Simulation summary

- GePS in C2/m: vdW-DF-cx mean density of states in a window of roughly ±0.2 eV centred on E$_F$ 0.306 states/eV per atom
- Ba$_4$CuNiF$_{12}$ in C2/m: SevenNet-l3i5 (machine-learned potential) mean atomic volume 15.7 Å3/atom
- Mn$_3$Sn in Fm$\bar{3}$m: HSE06 (remark: not the ground state) mean density of states in a window of roughly ±0.2 eV centred on E$_F$ 0.545 states/eV per atom, spin polarization near the Fermi level -69.41 %, maximum site-projected spin moment 4.316 μ_B; vs lab value: Mn3Sn (phase not stated): ordered moment = 3 μB (for Mn, approximate, non-collinear 120 degree order)
- Mg$_6$Pd$_8$SbAs in P2/m, (001) plane strained biaxially by +0.5%: PET-MAD-S 1.6 (machine-learned potential) ΔE vs. the undeformed cell 0.446 meV/atom, average of the two in-plane principal stresses (tension taken as positive) 0.904 GPa
- Mo2Mn3Al in Cmmm: PET-OMat-S (machine-learned potential) lowest q = 0 optical phonon frequency ν$_{opt}$ (minus sign if imaginary) 138.5 cm^-1
- MgAl$_2$Se$_4$ in Aem2: PBEsol electron effective mass 0.27 m_e
- Ga$_2$O$_3$ (gallia) in Cmcm, in the unit cell of Al$_2$O$_3$: PBEsol electron effective mass 0.25 m_e; vs lab value: unstrained Ga2O3 (β, C2/m): electron mass = 0.28 m_e
- Ti5NbCo6 in Immm: r²SCAN a-axis length 4.045 Å, lattice parameter b 6.532 Å, lattice parameter c 11.74 Å, density 7.345 g cm⁻³, average nearest-neighbour interatomic distance 2.496 Å
- SrMnGe in P4/nmm: PBEsol+SOC mean density of states in a window of roughly ±0.2 eV centred on E$_F$ 0.653 states/eV per atom, maximum site-projected spin moment 2.294 μ_B, maximum absolute site-resolved orbital moment m$_{orb}$ 0.025 μ_B; vs lab value: ordered moment = 3.29 μB (powder, for Mn, neutron diffraction)
- Ag12NiIn3 in P4/mmm: SevenNet-l3i5 (machine-learned potential) lowest q = 0 optical phonon frequency ν$_{opt}$ (minus sign if imaginary) 24.71 cm^-1
- wolframite-type indium orthovanadate, (001) plane strained biaxially by +2.4%: r²SCAN a-axis length 4.858 Å, lattice parameter b 5.771 Å, lattice parameter c 4.853 Å, density 5.611 g cm⁻³, average nearest-neighbour interatomic distance 1.845 Å, shortest O–neighbor distance in the first coordination shell 1.752 Å; vs lab value: unstrained InVO4 (phase not stated): density = 4.61 g/cm³ (crystalline phase)
- Ba$_2$Al$_3$InO$_8$ in P3: HISS calculated lowest direct bandgap 5.545 eV
- Al$_4$GaP$_5$ in I$\bar{4}$, in the unit cell of Al$_4$GaAs$_5$: vdW-DF3-opt1 calculated E$_g$ 1.74 eV
- Sc$_2$SSe$_2$ in I4$_1$md, at a pressure of 2 GPa: HSE06 calculated lowest direct bandgap 3.044 eV, median photon energy of the optical transitions 6.224 eV
- LaTlInSbSe$_4$ in P2/m: LDA (remark: doubtful: it includes the strain energy of another functional's geometry) formation energy -0.76 eV per atom
- Ni$_{12}$InSi$_3$ in P4/mmm: PBEsol B$_0$ 221 GPa